Computed values

formula  symmetry  case  experiment  method  remark  volume [Å³ per atom]
BaPtInGe₂  I4mm  -  -  PBEsol  -  23
ZrGeO₄ (zirconium germanate)  I4₁/amd  -  ZrGeO4 (I41/a): volume = 10.41 Å³/atom (diffraction)  PBEsol  -  12
Ti2Ni3  I4/mmm  -  -  EAM (force field)  doubtful: it relaxed to a cell whose proportions differ from the given one's by over 8%  14
SrC₂ (strontium dicarbide)  C2/m  -  SrC2 (I4/mmm): volume = 19.09 Å³/atom (diffraction)  LDA  -  18
CeSeCl  P4/nmm  -  -  SevenNet-l3i5 (machine-learned potential)  -  25
ZrNiGe  Pnma  -  -  SevenNet-0 (machine-learned potential)  -  16
MgZnC₂N₄  R3̄m  (1+1) SL  -  HSE06  -  11
LaYCo₂Bi₄  P4mm  (1+1) SL  -  PBEsol  -  24